Within GGA-PBEsol, TaMo [P4/nmm] is found to have an average volume per atom of 16.4 Å³ per atom. Within RPBE, zinc-blende BN (-1% biaxial strain in the (001) plane) is found to have an average volume per atom of 5.9 Å³ per atom. As measured, unstrained BN (F-43m) has a volume of 5.91 Å³/atom (diffraction).